Simulation summary

| compound | space group | system | method | remark | result | expt. |
|---|---|---|---|---|---|---|
| ZrSi6C3Ge4 | Imm2 | - | PBEsol | - | volume per atom 16.4 A^3/atom | - |
| SrCuTeO6 | P-31c | +1.6% biaxial strain in the (0001) plane | PBEsol | - | volume per atom 13.7 A^3/atom | - |
| PbCd4S5 | R3m | - | PBEsol | - | theoretical minimum vertical band gap 1.267 eV | - |
| RhAgCuAl5 | P3m1 | - | PBEsol | - | formation energy -0.31 eV per atom | - |
| TaNbMn2Cr2 | Imm2 | - | PET-OMat-S (machine-learned potential) | - | lowest q = 0 optical phonon frequency ν_opt (minus sign if imaginary) 138.6 1/cm | - |
| Sr2Pt4AgSb3 | P-4m2 | - | SCAN | doubtful | N(E) within ~0.2 eV of E_F 0.367 states/eV per atom | - |
| YbFeIn2 | Cmcm | - | MACE-MPA-0 (machine-learned potential) | - | volume per atom 22.9 A^3/atom | - |
| Ag2ZnSiTe4 | I-4 | - | SCAN0 | - | volume per atom 29.3 A^3/atom | - |
| K2ZnCdAs2 | P-4m2 | - | HSE06 | - | formation energy -0.49 eV per atom | - |
| Ba4YBiO8 | Cmmm | on the lattice of Ba4YSbO8 | HSE06 | - | theoretical minimum vertical band gap 3.729 eV | - |
| α-carbon monoxide | - | -3.6% uniaxial strain along [001] | r2SCAN+D3(BJ) | - | E_onset (α = 10 μm⁻¹) 6.393 eV; reflectance at 589 nm 3.131 %; index of refraction at 589 nm 1.430; extinction coefficient κ (λ = 589 nm) 0.000; index of refraction at 193 nm 1.900; extinction coefficient κ (λ = 193 nm) 0.173 | CO (P213): refractive index = 1.3 (film, at 632.8 nm, 20 K, laser interferometry) |
| In2PAs | P3m1 | - | PBEsol | - | lowest q = 0 optical phonon frequency ν_opt (minus sign if imaginary) 36.85 1/cm | - |
| FeRu5Si4 | P4/mmm | - | optB88-vdW | not the ground state | net spin moment 0.37 Bohr magnetons per atom | - |
| Pb4SnS3Se2 | I4/mmm | at 4 GPa | r2SCAN+SOC | - | volume per atom 25.5 A^3/atom | - |
| bismuth monophosphide (BiP) | P21/m | at 0.5 GPa | BEEF-vdW | - | N(E) within ~0.2 eV of E_F 0.367 states/eV per atom; mean magnitude of the group velocity on the Fermi surface 8.706 10⁵ m/s | - |
| ScAuPd4 | F-43m | - | PBEsol | - | arithmetic mean of the Voigt and Reuss shear moduli 68.04 GPa; Young's modulus E in the Hill approximation 179.9 GPa; C11 242.4 GPa; C12 131.9 GPa; C44 78.18 GPa; VRH Poisson's ratio 0.322 | - |